{"formula": "YAsSe", "sg": "Pnma", "case": "(010) surface, 3.9 Å film", "xc": "r2SCAN", "theoretical bandgap energy [eV]": 0.32}
{"formula": "gallium tantalate", "sg": "C2/m, #12", "observed": "GaTaO4 (P2/c): band gap 4.61 eV (powder, diffuse reflectance)", "xc": "HSE06", "theoretical bandgap energy [eV]": 5.39}
{"formula": "Ba-Au-Ag compound Ba5AuAg4", "sg": "P4/mmm, #123", "xc": "HSE06", "theoretical bandgap energy [eV]": 0.00}
{"formula": "Mg-Zr-Bi compound MgZr6Bi2", "sg": "P-62m, #189", "case": "(10-10) surface plane, 13.5 Å thin film", "xc": "HSE06", "theoretical bandgap energy [eV]": 0.00}
{"formula": "hafnium titanium telluride HfTi2Te6", "sg": "P-31c, #163", "xc": "HSE06+D3(BJ)", "theoretical bandgap energy [eV]": 0.00}
{"formula": "MgAg3Zn3", "sg": "P63/m", "xc": "HSE06", "theoretical bandgap energy [eV]": 0.00}
{"formula": "AlGaMgSe3Te", "sg": "P1, #1", "xc": "mBJ", "theoretical bandgap energy [eV]": 2.75}
{"formula": "La-Hf-Zr-Pt compound La2HfZrPt2", "sg": "Ibam, #72", "case": "(001) surface plane, 4.7 Å thin film", "xc": "HSE06", "theoretical bandgap energy [eV]": 0.00}
{"formula": "Sr6Te5Se", "sg": "C2/m, #12", "xc": "PBEsol", "theoretical bandgap energy [eV]": 1.62}
{"formula": "LaCu4Sb3O4S2Se2", "sg": "I4mm, #107", "xc": "B3PW91", "theoretical bandgap energy [eV]": 1.39}
{"formula": "W-Ag-Cu compound WAgCu", "sg": "I4mm, #107", "case": "(100) surface plane, 10.9 Å thin film", "xc": "HSE12", "theoretical bandgap energy [eV]": 0.00}
{"formula": "Hf4C2AsSe", "sg": "P-6m2", "case": "(11-20) surface, 8.5 Å film", "xc": "rev-vdW-DF2", "theoretical bandgap energy [eV]": 0.00}